Simulation summary

According to DFT-HSE06, the AlBAs2 (11-20) surface (space group R3m) (3.7 Å slab) has an electron affinity (EA) of 3.74 eV.
At the DFT-r2SCAN level, the FeCoNi (100) surface (space group I4mm) (3.7 Å slab) shows a density of electronic states g(E) within roughly 0.2 eV on either side of the Fermi level of 0.811 states/eV per atom, a DOS spin polarization near E_F of -62.87 % and a largest atomic spin magnetic moment of 3.039 μB.
According to PBE+D3(BJ), a Hg atom occupying a Ga lattice site in a sheet of gallium selenide (-1% in-plane biaxial strain, 5.56% Hg doping) (remark: doubtful) has a workfunction of 5.74 eV.
At the revPBE level, a neutral interstitial O atom in Fe4Co (space group I4/m) (25-atom cell, Co-rich growth conditions) (remark: doubtful: it includes the strain energy of another functional's geometry) shows a ΔE_f of 0.39 eV.
According to DFT-r2SCAN, the BaPb3 (0001) surface (space group R-3m) (22.6 Å slab) (remark: doubtful: it includes the strain energy of another functional's geometry) has a specific surface energy of 0.38 J/m^2.
According to revPBE, a Zn atom occupying a Ni lattice site in Pt3NiAl4 (space group R3) (1 out of 4) (remark: doubtful: it includes the strain energy of another functional's geometry) has a substitution energy E_sub of 0.68 eV.
According to DFT-PBE, the Mg4SiGe (101) surface (space group P4/mmm) (3.6 Å slab) has an IP of 3.55 eV.
At the PBE+D3(BJ) level, NbW3Te8 (space group Pm) shows a cell volume per atom of 24.6 Å3/atom.
According to PET-MAD-S 1.6 (machine-learned potential), AlGaPAs (space group Pmc2_1) has a cell volume per atom of 21.6 Å3/atom.
According to PBE+D3(BJ), a Br atom occupying a Se lattice site (site 5 of 8) in TaWMo2Se8 (space group P3m1) (1 out of 24) has a substitution energy E_sub of -0.47 eV.
At the HSE06@PBE level, the ferroelectric lithium tantalate (11-20) surface (10.4 Å slab) shows an electron affinity (EA) of 2.59 eV.
According to PBE+D3(BJ), a neutral Hg vacancy defect in Hg2SiO4 (space group Fddd) (28-atom supercell) has a calculated largest spacing between adjacent energy levels near the Fermi level of 1.403 eV and a calculated occupied-unoccupied gap of 0.000 eV.
At the PET-OMat-S (machine-learned potential) level, a neutral Ti-on-Zr antisite in ZrTiCSe (space group R3m) (28-atom cell, chemical potentials of the pure elements) shows a ΔE_f of 0.39 eV.
According to DFT-r2SCAN, the (110) surface of Fe3CoB2 (space group Fmm2) (3.6 Å film) has a total magnetic moment per atom of 1.54 μB per atom.
According to vdW-DF-cx, a sheet of 2H-WTe2 (space group P63/mmc) (3 layers) has an electron affinity (EA) of 3.84 eV.
According to HSE06@PBE, a two-dimensional crystal of SnBeS2 (space group Cm) (1-layer-thick film) (remark: doubtful) has an IP of 6.29 eV.
According to rSCAN, an As atom occupying a Ge lattice site (site 1 of 4) in W3Mo2Ge4Si6 (space group I4mm) (25% As-doped) has a density of electronic states g(E) within roughly 0.4 eV on either side of the Fermi level of 0.218 states/eV per atom.
At the PW91 level, a neutral Ti vacancy defect in O3-NaTiO2 (28-atom cell, chemical potentials of the pure elements) (remark: doubtful: it includes the strain energy of another functional's geometry) shows a ΔE_f of 1.13 eV.
At the DFT-PBEsol level, the CuAl2-type chromium diantimonide (101) surface (space group I4/mcm) (4.2 Å slab) shows an average nearest-neighbour interatomic distance of 2.894 Å, a separation of the film's two opposite outermost atomic planes of 2.829 Å and a min. internuclear distance of 2.829 Å.
According to DFT-PBEsol, Mn3Fe3SbP2 (space group P-6) has a density of electronic states g(E) within roughly 0.4 eV on either side of the Fermi level of 0.636 states/eV per atom, a DOS spin polarization near E_F of -45.15 % and a largest atomic spin magnetic moment of 2.745 μB.
At the r2SCAN+rVV10 level, 3R-niobium disulfide (space group R3m) shows a density of electronic states g(E) within roughly 0.2 eV on either side of the Fermi level of 0.912 states/eV per atom and a mean Fermi velocity ⟨v_F⟩ of 2.227 10⁵ m/s.
According to DFT-PBE, CoB (space group Pnma) (remark: doubtful) has a density of electronic states g(E) within roughly 0.2 eV on either side of the Fermi level of 0.216 states/eV per atom.
According to DFT-PBEsol, the tetratantalum hafnium pentacarbide (100) surface (space group C2/m) (9.1 Å slab) has a density of electronic states g(E) within roughly 0.2 eV on either side of the Fermi level of 0.437 states/eV per atom.
At the HSE06@PBE level, the (001) surface of rutile SnO2 (space group P42/mnm) (4.8 Å film) shows a calculated band-gap energy of 2.02 eV. Experiment gives bulk SnO2 (P42/mnm) a band gap of 3.6 eV (300 K, optical).
At the DFT-PBE level, the RuAl2 (110) surface (space group I4/mmm) (17.7 Å slab) (remark: doubtful: it includes the strain energy of another functional's geometry) shows a specific surface energy of 1.71 J/m^2.
According to DFT-r2SCAN, the rubidium carbonate (10-11) surface (space group P6_3/mcm) (6.1 Å slab) has an electron affinity (EA) of 0.38 eV.
According to MACE-MPA-0 (machine-learned potential), Zr3Si3N8 (space group R-3m) has a cell volume per atom of 11.2 Å3/atom.
According to DFT (LDA), Cu2Ni3Sn2 (space group C2/m) (remark: doubtful: it includes the strain energy of another functional's geometry) has a formation energy from the elements of 0.20 eV per atom.
According to DFT-PBE, LiPbOI (space group C2/m) has a cell volume per atom of 26.3 Å3/atom.
At the rev-vdW-DF2 level, the titanium nitride (001) surface (6.3 Å slab) shows a workfunction of 3.08 eV. Measurements on TiN (Fm-3m) find a work function of 4.5 eV (approximate value).
At the PBE+D2 level, the MnP-type nickel monosilicide (100) surface (space group Pnma) (15.3 Å slab) shows a workfunction of 4.79 eV. In the lab, NiSi (Pnma) shows a work function of 4.7 eV.
According to SevenNet-l3i5 (machine-learned potential), the L12 FeNi3 (111) surface (6.0 Å slab) has a specific surface energy of 2.12 J/m^2.